Computed values

[DFT (r2SCAN)] Pu2C3-type La2C3: volume = 17.2 Å³ per atom [observed: volume 17.14 Å³/atom (diffraction)]
[DFT (PBE)] Cu1 Se2 Ti1 [P-3m1, #164]: volume = 17.9 Å³ per atom